Computed values

Task: estimate the DFT-PBEsol result for Al2B6N5P3 (space group P3m1) (+1% uniaxial strain along [1-100]).
Answer: volume 9 Å³/atom

Q: What does DFT (r2SCAN) give for TeS$_{2}$ (space group P6$_{3}$/mmc, No. 194) (remark: doubtful: it includes the strain energy of another functional's geometry)?
A: The formation energy is 0.3 eV/atom.

Task: estimate the PBEsol+DMFT result for FeAu$_{3}$Cu (space group C2/c, No. 15).
Answer: largest lasting moment of a d shell in the paramagnet 2.680 μB and largest instantaneous moment of a d shell 2.810 μB

Task: estimate the DFT-PBEsol result for Pd$_{4}$AuIn (space group C2/m, No. 12) (-1.6% isotropic strain within the (001) plane).
Answer: density of states within about 0.2 eV of the Fermi level 0.461 states/eV per atom, energy relative to the unstrained cell 5.200 meV/atom and mean in-plane stress, positive in tension -3.310 GPa

Q: What does DFT-PBEsol give for AgHgPS$_{4}$ (space group I-4, No. 82)?
A: The mean electron effective mass is 0.24 m_e.

Task: estimate the HSE06+BSE result for YLuCl$_{2}$Br$_{4}$ (space group C2, No. 5) (remark: doubtful).
Answer: binding energy of the lowest direct exciton 1.391 eV, energy of the lowest bright exciton 4.207 eV and refractive index at 589 nm with excitons 1.917

Q: What does MACE-MPA-0 (machine-learned potential) give for VGa2 (space group P6222)?
A: The lowest optical phonon at the zone centre (negative if imaginary) is 60.61 cm⁻¹.

Q: What does hybrid DFT (HSE06) give for Sr3Al (space group P4/mmm)?
A: The elastic constant C13 is 12.05 GPa, the elastic constant C33 is 23.44 GPa, the elastic constant C44 is 15.88 GPa, the longitudinal speed of sound in a polycrystal is 3.467 km/s, the transverse speed of sound in a polycrystal is 2.077 km/s and the elastic Debye temperature is 195.0 K.

Q: What does MACE-MPA-0 (machine-learned potential) give for Hf7Si (space group I4/mmm)?
A: The volume is 21 Å³/atom.

Task: estimate the DFT (r2SCAN) result for CuAu$_{2}$Sb (space group Pmmm, No. 47).
Answer: volume 20 Å³/atom

Q: What does PBEsol+SOC give for La$_{2}$Sc$_{2}$In$_{2}$O (space group I4/mmm, No. 139) (remark: doubtful: the average over energy may be far from the value at the Fermi level itself, and can even change the other way)?
A: The density of states within about 0.2 eV of the Fermi level is 0.671 states/eV per atom.

Q: What does hybrid DFT (HSE06) give for Ti$_{5}$Ni$_{6}$Al (space group Immm, No. 71)?
A: The density of states within about 0.4 eV of the Fermi level is 0.603 states/eV per atom.

Experiment gives unstrained SnGa4S7 (Pc) a volume of 22.91 Å³/atom (293 K, diffraction).
Q: What does DFT-PBEsol give for SnGa4S7 (space group Pc) (+1% biaxial strain in the (001) plane)?
A: The volume is 23 Å³/atom.

Q: What does TM give for FePdNi (space group Amm2, No. 38)?
A: The computed band gap is 0.0 eV.

Task: estimate the HSE06+BSE result for 2H-WTe$_{2}$ (at 2 gigapascals).
Answer: median energy of the optical transitions 3.303 eV

Q: What does hybrid DFT (HSE06) give for PuSe$_{2}$ (space group P4/nmm, No. 129)?
A: The density of states within about 0.2 eV of the Fermi level is 0.161 states/eV per atom, the spin polarisation near the Fermi level is 22.30 % and the largest spin moment on one atom is 4.782 μB.

Q: What does HSE06+D3(BJ) give for As$_{3}$SeS$_{2}$Cl$_{3}$ (space group P1, No. 1) (ordered P1 structure with 33% unlike-atom pairs) (remark: doubtful: it includes the strain energy of another functional's geometry)?
A: The formation energy is -0.3 eV/atom.

Q: What does revTPSS give for RbMoO$_{3}$Cl (space group P2$_{1}$/m, No. 11) (remark: doubtful: the gap is so narrow that the bands may be crossed or inverted)?
A: The computed smallest direct gap is 0.585 eV.

Task: estimate the DFT (LDA) result for W$_{2}$TiS$_{2}$Se$_{4}$ (space group P3m1, No. 156) ([11-20] axis strained uniaxially by -2.4%).
Answer: density of states within about 0.2 eV of the Fermi level 0.236 states/eV per atom

Task: estimate the rev-vdW-DF2 result for VSnPtS$_{6}$ (space group Cm, No. 8).
Answer: volume 20 Å³/atom

Task: estimate the HSE06+D3(BJ) result for Mg$_{2}$In$_{2}$Se$_{3}$Te$_{2}$ (space group P-3m1, No. 164).
Answer: computed band gap 2.0 eV

Task: estimate the DFT (r2SCAN) result for Sc$_{3}$SiSe$_{2}$ (space group C2/m, No. 12) (C2/m-ordered).
Answer: density 4.306 g/cm³, mean distance to the nearest neighbour 2.691 Å, lattice constant a 6.705 Å, lattice constant b 11.60 Å, lattice constant c 6.745 Å and β of the conventional cell 109.3 °

Task: estimate the AM05 result for NiAs-type PtSn (space group P63/mmc).
Answer: bulk modulus 144 GPa

Task: estimate the MACE-MPA-0 (machine-learned potential) result for Y$_{3}$Ni$_{2}$Zn$_{3}$ (space group P-62m, No. 189) (remark: without LO-TO splitting).
Answer: highest zone-center phonon frequency 164 cm-1